{"compound": "α-Fe(0 0 1) surface", "system": "7.1 Å film", "method": "r²SCAN", "magnetic moment [μ_B/atom]": 2.86}
{"compound": "Ta₅Ge₃", "space_group": "Fmmm", "system": "neutral vacant Ta site (Va_Ta) (4-fold site), 32-atom cell, Ta-rich", "method": "r²SCAN", "energy of formation [eV]": 1.60}
{"compound": "L10 AuCu(1 1 0) surface", "system": "8.0 Å film", "method": "GGA-PBEsol", "specific surface energy [J/m²]": 1.42}
{"compound": "K2PdO2", "space_group": "Immm", "system": "(010) surface, 5.3 Å film", "method": "r²SCAN", "EA [eV]": 1.19}
{"compound": "YLuV₂O₈", "space_group": "I4̄", "method": "GGA-PBEsol", "me* [m_0]": 2.39}
{"compound": "Sn₄S₅TeSe₂", "space_group": "Cm", "method": "GGA-PBE", "bulk modulus B [GPa]": 34}
{"compound": "ordered Cd₀.₅Zn₀.₅O", "space_group": "P3m1", "method": "DFT-LDA", "computed E_gap [eV]": 0.00}
{"compound": "Ru₂Ir", "space_group": "C2/m", "method": "PET-OMAD-S (machine-learned potential)", "volume per atom [Å^3/atom]": 13.5}
{"compound": "α-PbO", "space_group": "P4/nmm", "system": "two-dimensional (2D) nanosheet, 1 layer", "method": "DFT-LDA", "computed E_gap [eV]": 2.57, "measured": "bulk PbO (tetragonal alpha-PbO (litharge), P4/nmm): band gap 1.8 eV (single crystal, reflectivity)"}
{"compound": "Ru₂TaNbO₈", "space_group": "Immm", "method": "GGA-PBEsol", "volume per atom [Å^3/atom]": 11.1}
{"compound": "ordered Sc₀.₅In₀.₅N", "space_group": "R3̄m", "system": "neutral vacant N site (Va_N), under +1.6% of biaxial strain in the (0001) plane ({111} on the underlying cubic axes), 28-atom cell", "method": "r²SCAN", "computed largest energy gap near the Fermi level [eV]": 1.800, "computed E_gap (HOMO-LUMO) [eV]": 0.000}
{"compound": "ordered Sn₀.₅Si₀.₅O₂(0 1 0) surface", "space_group": "Cmmm", "system": "6.5 Å film", "method": "GGA-PBE", "specific surface energy [J/m²]": 0.88}
{"compound": "ZnInAlO4", "space_group": "Imma", "system": "Cd substituting for In, 1 in 4", "method": "PBEsol+U", "total magnetization of the cell [μ_B]": 1, "largest on-site spin moment [μ_B]": 0.160}
{"compound": "LiSbO₂", "space_group": "P4mm", "system": "two-dimensional (2D) nanosheet, 1 layer", "method": "r²SCAN+rVV10", "remark": "doubtful", "EA [eV]": 2.66}
{"compound": "RbSn₂AsBr₂", "space_group": "P6̄m2", "system": "S dopant on a Br site (S_Br), 1 in 8", "method": "r²SCAN+rVV10", "remark": "doubtful", "substitution energy E_sub [eV]": 0.86}
{"compound": "NaLiTaNbS₆", "space_group": "R3", "method": "GGA-PBEsol", "enthalpy of formation [eV atom⁻¹]": -0.93}